{"compound": "rock-salt CsCl", "space_group": "Fm-3m", "method": "DFT (r2SCAN)", "V/N [Å³/atom]": 42.9, "measured": "volume 43.24 Å³/atom (diffraction)"}
{"compound": "CdHgS2", "space_group": "P-4m2", "system": "-1.5% biaxial strain in the (001) plane", "method": "MACE-MPA-0 (machine-learned potential)", "remark": "without LO-TO splitting", "maximum zone-center phonon frequency (no LO-TO splitting) [cm⁻¹]": 262}
{"compound": "Be3ZnO3Te", "space_group": "Pm", "method": "DFT (PBE)", "theoretical energy gap [eV]": 0.00}
{"compound": "ZrTi3Si3Ge", "space_group": "Pm", "method": "DFT (PBEsol)", "formation enthalpy [eV atom⁻¹]": -0.83}